| formula | space group | theory | remark | result | expt. |
|---|---|---|---|---|---|
| Cs2Zr9Ir12Al5Sb2 | P-4m2 | DFT (r2SCAN) | the magnetic order is undecided | maximum local magnetic moment 0.38 μB; magnetic polarization J 0.10 T; abs(P(EF)) 9 %; FM stabilisation energy against the most favourable competing order 0.0 meV per magnetic atom | - |
| Fe2B | P-62m | DFT (r2SCAN) | - | maximum local magnetic moment 2.60 μB; magnetic polarization J 1.88 T; abs(P(EF)) 48 %; FM stabilisation energy against the most favourable competing order 92 meV per magnetic atom | Fe2B (I4/mcm): saturation magnetisation 1.51 T (293 K); Fe2B (tetragonal CuAl2-type, I4/mcm): ordered moment 1.9 μB (for Fe) |
| Gd2RhAg | P4/mmm | DFT (r2SCAN) | the magnetic order is undecided | maximum local magnetic moment 7.11 μB; magnetic polarization J 0.00 T; abs(P(EF)) 0.00 %; FM stabilisation energy against the most favourable competing order 0.0 meV per magnetic atom | - |
| Cu2Mg5NiO8 | P4/mmm | r²SCAN+U | - | maximum local magnetic moment 1.67 μB; magnetic polarization J 0.00 T; abs(P(EF)) 100 %; FM stabilisation energy against the most favourable competing order -48 meV per magnetic atom | - |
| Ca3La2Co6 | R-3m | r²SCAN+rVV10 | - | maximum local magnetic moment 1.69 μB; magnetic polarization J 0.00 T; abs(P(EF)) 0.00 %; FM stabilisation energy against the most favourable competing order -53 meV per magnetic atom | - |
| LiCa3GdPd11O16 | Cm | r²SCANh | the magnetic order is undecided | maximum local magnetic moment 6.90 μB; magnetic polarization J 0.22 T; FM stabilisation energy against the most favourable competing order 0.0 meV per magnetic atom | - |
| Gd2Th2UO10 | R-3m | DFT (r2SCAN) | - | maximum local magnetic moment 6.85 μB; magnetic polarization J 0.00 T; FM stabilisation energy against the most favourable competing order -1 meV per magnetic atom | - |
| CsNiPd3Te2 | Amm2 | DFT (r2SCAN) | - | maximum local magnetic moment 0.91 μB; magnetic polarization J 0.00 T; abs(P(EF)) 0.00 %; FM stabilisation energy against the most favourable competing order -58 meV per magnetic atom | - |
| orthorhombic Fe3B | - | DFT (r2SCAN) | - | maximum local magnetic moment 2.67 μB; magnetic polarization J 2.10 T; abs(P(EF)) 22 %; FM stabilisation energy against the most favourable competing order 220 meV per magnetic atom | Fe3B (phase not stated): saturation magnetisation 1.6 T (298 K) |
| CuNi40IrTe32 | Pm | DFT (r2SCAN) | the magnetic order is undecided | maximum local magnetic moment 0.54 μB; magnetic polarization J 0.00 T; abs(P(EF)) 10 %; FM stabilisation energy against the most favourable competing order -4 meV per magnetic atom | - |
| ThMn7Pt24 | P4/mmm | DFT (r2SCAN) | the magnetic order is undecided | maximum local magnetic moment 4.11 μB; magnetic polarization J 0.09 T; abs(P(EF)) 5 %; FM stabilisation energy against the most favourable competing order -68 meV per magnetic atom | - |
| Th2PaP4 | I-42d | DFT (r2SCAN) | - | maximum local magnetic moment 0.53 μB; magnetic polarization J 0.06 T; abs(P(EF)) 71 %; FM stabilisation energy against the most favourable competing order 16.8 meV per magnetic atom | - |
| La7Mo8O24 | P1 | r²SCAN+U | - | maximum local magnetic moment 1.70 μB; magnetic polarization J 0.07 T; FM stabilisation energy against the most favourable competing order -78 meV per magnetic atom | - |
| FeSbO4 | P2/c | hybrid DFT (HSE06) | - | maximum local magnetic moment 4.06 μB; magnetic polarization J 0.00 T; FM stabilisation energy against the most favourable competing order -12 meV per magnetic atom | - |
| MnP2O7 | P-1 | r²SCAN+U | - | maximum local magnetic moment 2.58 μB; magnetic polarization J 0.00 T; FM stabilisation energy against the most favourable competing order -3 meV per magnetic atom | - |
| Lu3SiC | Cmcm | DFT (r2SCAN) | the magnetic order is undecided | maximum local magnetic moment 0.11 μB; magnetic polarization J 0.13 T; abs(P(EF)) 23 % | - |
| Y4Co7Ga | R-3m | DFT (r2SCAN) | the magnetic order is undecided | maximum local magnetic moment 1.70 μB; magnetic polarization J 0.53 T; abs(P(EF)) 12 %; FM stabilisation energy against the most favourable competing order 3 meV per magnetic atom | - |
| AcMgFe7Sc15S32 | R3m | DFT (r2SCAN) | - | maximum local magnetic moment 3.36 μB; magnetic polarization J 0.04 T; FM stabilisation energy against the most favourable competing order -19 meV per magnetic atom | - |
| spinel MgV2O4 | Fd-3m | DFT (r2SCAN) | the magnetic order is undecided | maximum local magnetic moment 1.47 μB; magnetic polarization J 0.00 T | ordered moment 0.47 μB (for V, the component along c, at a low temperature, by neutron diffraction, on a single crystal) |
| RbOs(PO4)2 | C2/m | DFT (r2SCAN) | - | maximum local magnetic moment 1.30 μB; magnetic polarization J 0.00 T; FM stabilisation energy against the most favourable competing order -69 meV per magnetic atom | - |
| Mn3In2Cl8 | P63/mmc | r²SCAN+rVV10 | - | maximum local magnetic moment 4.42 μB; magnetic polarization J 0.00 T; FM stabilisation energy against the most favourable competing order -4 meV per magnetic atom | - |
| CuMn2AlO6 | Ibca | r²SCAN+U | - | maximum local magnetic moment 3.28 μB; magnetic polarization J 0.72 T; FM stabilisation energy against the most favourable competing order -27 meV per magnetic atom | - |
| LiGdHg30Se8S24 | Cm | r²SCAN+rVV10 | the magnetic order is undecided | maximum local magnetic moment 6.96 μB; magnetic polarization J 0.05 T; FM stabilisation energy against the most favourable competing order 0.0 meV per magnetic atom | - |
| D019 Sc3In | - | DFT (r2SCAN) | - | maximum local magnetic moment 0.46 μB; magnetic polarization J 0.24 T; abs(P(EF)) 80 %; FM stabilisation energy against the most favourable competing order 12 meV per magnetic atom | ordered moment 0.045 μB (for Sc, zero-field magnetization extrapolated to T = 0), saturation moment per atom 0.03 μB |
| Ti2Ir2Au2Al | Immm | DFT (r2SCAN) | the magnetic order is undecided | maximum local magnetic moment 0.22 μB; magnetic polarization J 0.06 T; abs(P(EF)) 33 %; FM stabilisation energy against the most favourable competing order 0.0 meV per magnetic atom | - |
| Fe3InN | Pm-3m | DFT (r2SCAN) | - | maximum local magnetic moment 2.30 μB; magnetic polarization J 0.00 T; abs(P(EF)) 0.00 %; FM stabilisation energy against the most favourable competing order -16 meV per magnetic atom | - |
| Cs2La2S3 | R-3m | rev-vdW-DF2 | - | maximum local magnetic moment 0.07 μB; magnetic polarization J 0.01 T; abs(P(EF)) 10 % | - |
| Ba6PtBi2 | Immm | r²SCAN+rVV10 | - | maximum local magnetic moment 0.10 μB; magnetic polarization J 0.00 T; abs(P(EF)) 0.00 % | - |
| CuSeO4 | P-1 | r²SCAN+U+rVV10 | - | maximum local magnetic moment 0.74 μB; magnetic polarization J 0.00 T; FM stabilisation energy against the most favourable competing order -1 meV per magnetic atom | CuSeO4 (Pnma): ordered moment 0.9 μB (for Cu, give or take 0.1, at 7.2 K, by neutron diffraction, on a powder) |
| Sr4PdO5 | I4/m | DFT (r2SCAN) | - | maximum local magnetic moment 1.12 μB; magnetic polarization J 0.00 T; FM stabilisation energy against the most favourable competing order -137 meV per magnetic atom | - |
| NiZr(BO3)2 | R-3 | r²SCAN+U | - | maximum local magnetic moment 1.74 μB; magnetic polarization J 0.00 T; FM stabilisation energy against the most favourable competing order -1 meV per magnetic atom | - |
| CoB | Cmcm | DFT (r2SCAN) | the magnetic order is undecided | maximum local magnetic moment 0.24 μB; magnetic polarization J 0.00 T; abs(P(EF)) 0.00 %; FM stabilisation energy against the most favourable competing order 0.0 meV per magnetic atom | - |